First-principles data

Experimentally, GeSe (Pnma) has an electron affinity of 4.27 eV (ionisation energy less the band gap). A sheet of α-GeSe (Pnma) (3 layers) was studied in optB88-vdW, where its electron affinity equals 3.86 eV.

Within PBEsol, a (11-20)-oriented rhombohedral Li₂AuAlAs₂ surface (R3m) (6.4 Å film) is found to have an electron affinity of 4.23 eV.

A freestanding sheet of rhombohedral Ga₂TeSe (R3m) (2 layers) was studied in LDA (remark: doubtful), where its electron affinity equals 4.05 eV.

a (100)-oriented O'3-NaNiO₂ surface (C2/m) (5.0 Å film) was studied in PBEsol, where its electron affinity equals 6.24 eV.

Within r2SCAN, a (11-20)-oriented trigonal PbSbAsO₆ surface (P312) (5.2 Å film) is found to have an electron affinity of 3.85 eV.

A freestanding sheet of monoclinic In₃GaSe₃S (Cm) (1 layer) was studied in r2SCAN+D3(BJ) (remark: doubtful), where its electron affinity equals 4.31 eV.

Within PBEsol, the (100) surface of InGa2N3 (Cmc21) (5.0 Å film) is found to have an electron affinity of 4.82 eV.

Within PBE, a (001)-oriented orthorhombic perovskite CdSnO₃ surface (8.3 Å film) is found to have an electron affinity of 5.89 eV.

A freestanding sheet of Bi₄Sb₂Te₃S₆ was studied in r2SCAN, where its electron affinity equals 4.75 eV.

Experimentally, InSb (F-43m) has an electron affinity of 4.6 eV. a (10-10)-oriented wurtzite InSb surface (4.0 Å film) was studied in PBE, where its electron affinity equals 3.43 eV.

Within r2SCAN, a (100)-oriented film of HfTiO₄ (about 8 Å thick, with S for the outermost O) is found to have an electron affinity of 4.36 eV.

a (11-20)-oriented trigonal GaAlInP₃ surface (P3m1) (9.9 Å film) was studied in r2SCAN+D3(BJ)-ATM, where its electron affinity equals 4.24 eV.

Neutral antisite S on the Zr sublattice in a sheet of ZrS₂ (36-atom cell) was studied in LDA (remark: doubtful), where its electron affinity equals 5.34 eV.

a (11-20)-oriented trigonal Cd₂AsCl surface (P3m1) (9.0 Å film) was studied in PBE+D3(BJ), where its electron affinity equals 4.33 eV.

a (010)-oriented monoclinic GaAl₃As₃Sb surface (Cm) (10.2 Å film) was studied in PBEsol, where its electron affinity equals 4.52 eV.

A (110)-oriented film of ZnSe (about 8 Å thick) was studied in RPBE, where its electron affinity equals 3.38 eV.